{"compound": "Ru2FeSn", "space_group": "Fm-3m", "method": "DFT-r2SCAN", "bulk modulus B [GPa]": 218}
{"compound": "MgHg2SeTe2", "space_group": "P3m1, #156", "method": "PET-MAD-S 1.6 (machine-learned potential)", "bulk modulus B [GPa]": 40}
{"compound": "zinc-blende Si0.5Ge0.5", "space_group": "F-43m, #216", "method": "SevenNet-l3i5 (machine-learned potential)", "bulk modulus B [GPa]": 79}
{"compound": "InGaAlAs3", "space_group": "P3m1, #156", "method": "DFT-PBEsol", "bulk modulus B [GPa]": 65}
{"compound": "NbCl2Br2", "space_group": "Cm, #8", "method": "PET-OMat-S+D3(BJ) (machine-learned potential)", "bulk modulus B [GPa]": 14}
{"compound": "hexagonal HfB2", "measured": "bulk modulus = 222 GPa", "method": "PET-MAD-S 1.6 (machine-learned potential)", "bulk modulus B [GPa]": 189}
{"compound": "Ba4SrZr5O15", "space_group": "Cmmm, #65", "method": "rigid-ion Morse (force field)", "bulk modulus B [GPa]": 180}
{"compound": "AlGaPSb", "space_group": "Pm, #6", "method": "DFT-PBEsol", "bulk modulus B [GPa]": 66}
{"compound": "Pt", "measured": "bulk modulus = 282.7 GPa (fcc, 300 K)", "method": "DFT (LDA)", "bulk modulus B [GPa]": 313}
{"compound": "CsCl-type LiHg", "method": "DFT-PBE", "bulk modulus B [GPa]": 33}
{"compound": "La3GdO6", "space_group": "P3m1, #156", "method": "MACE-MPA-0 (machine-learned potential)", "bulk modulus B [GPa]": 113}
{"compound": "ScAs", "space_group": "Fm-3m", "system": "on the lattice of ScP", "method": "DFT-PBE", "bulk modulus B [GPa]": 123}
{"compound": "Ge", "measured": "bulk modulus = 76 GPa (isotropic aggregate from single-crystal elastic data)", "method": "DFT-PBE", "bulk modulus B [GPa]": 60}
{"compound": "Cd4SeTe3", "space_group": "Pmm2", "method": "DFT (LDA)", "bulk modulus B [GPa]": 48}
{"compound": "Ta3Ru2Rh2Co5", "space_group": "Pmm2", "method": "MACE-MPA-0 (machine-learned potential)", "bulk modulus B [GPa]": 261}
{"compound": "Pd3Cu", "space_group": "Cmmm, #65", "method": "EAM (force field)", "bulk modulus B [GPa]": 179}
{"compound": "RuCo4Cu", "space_group": "C2/m, #12", "method": "MACE-MPA-0 (machine-learned potential)", "bulk modulus B [GPa]": 192}
{"compound": "wurtzite BeS", "measured": "BeS (F-43m): bulk modulus = 105 GPa", "method": "DFT-r2SCAN", "bulk modulus B [GPa]": 97}
{"compound": "Hg4S2SeTe", "space_group": "P3m1, #156", "method": "PET-OMat-S (machine-learned potential)", "bulk modulus B [GPa]": 41}
{"compound": "Ti2Hf2VN5", "space_group": "I4mm", "method": "PET-OMat-S (machine-learned potential)", "bulk modulus B [GPa]": 254}
{"compound": "GeSe2", "space_group": "I-42d, #122", "method": "DFT-PBE", "bulk modulus B [GPa]": 15}
{"compound": "Ga3InAs4", "space_group": "P-43m", "method": "PET-OMAD-S (machine-learned potential)", "bulk modulus B [GPa]": 59}
{"compound": "CoPt2NiSi4", "space_group": "Pm", "method": "MACE-MPA-0 (machine-learned potential)", "bulk modulus B [GPa]": 176}
{"compound": "HgS", "space_group": "F-43m, #216", "system": "on the lattice of HgSe", "measured": "unstrained HgS (cinnabar): bulk modulus = 19.4 GPa (isothermal, powder XRD)", "method": "MACE-MPA-0 (machine-learned potential)", "bulk modulus B [GPa]": 26}